Formula	Symmetry	Case	Functional	Mean atomic volume [A^3/atom]	expt.
Ra2BaI6	No. 164	-	r2SCAN+rVV10	49	-
CuV2O6	No. 2	-	r2SCAN+U	12	-
KLuS2	No. 166	-	r2SCAN	25	volume = 24.61 Å³/atom (301 K, diffraction)
BeF2	I-4m2	-	PBE	19	BeF2 (P6222): volume = 12.43 Å³/atom (diffraction)
Fe2VO5	No. 15	-	HSE06	12	-
Cs2NiSbP	No. 11	-	r2SCAN	34	-
BaLa3Fe4O12	R32	-	r2SCAN+U	12	-
(CO2)(Cl2)	No. 166	-	r2SCAN+D4	20	-
K5Pb3As3	No. 62	-	r2SCAN+rVV10	35	-
UGeSe	P4/nmm	-	PBE	22	UGeSe (I4/mmm): volume = 21.87 Å³/atom (diffraction)
Pd6AgGa3	No. 12	no spin	PBE	15	-
PbF2	P-3m1	-	HSE06	19	PbF2 (Fm-3m): volume = 17.38 Å³/atom (diffraction)
Zn2NBr	No. 33	-	r2SCAN+rVV10	18	-
LaCu5Si3	No. 63	-	r2SCAN	15	-
CsSnSb	No. 186	-	HSEsol	40	-
(C2H8N)2(Br2)Cl2	No. 12	-	r2SCAN+rVV10	11	-
KTl2CrF6	No. 225	-	r2SCAN	17	-
Bi2Sn5Te4Se4	P-3m1	-	r2SCAN+rVV10	30	-
Ba2CoSbO6	R-3m	-	r2SCAN	14	-
La2IrSi3	No. 191	-	r2SCAN	22	-
Cr2(HF2)F5	No. 39	-	r2SCAN+U	12	-
SmIr2Si2	No. 139	-	PBE	17	-
gamma-CaSO4	No. 180	-	PBE	15	volume = 14.73 Å³/atom (diffraction)
Na3CuTe2	No. 72	-	r2SCAN	31	-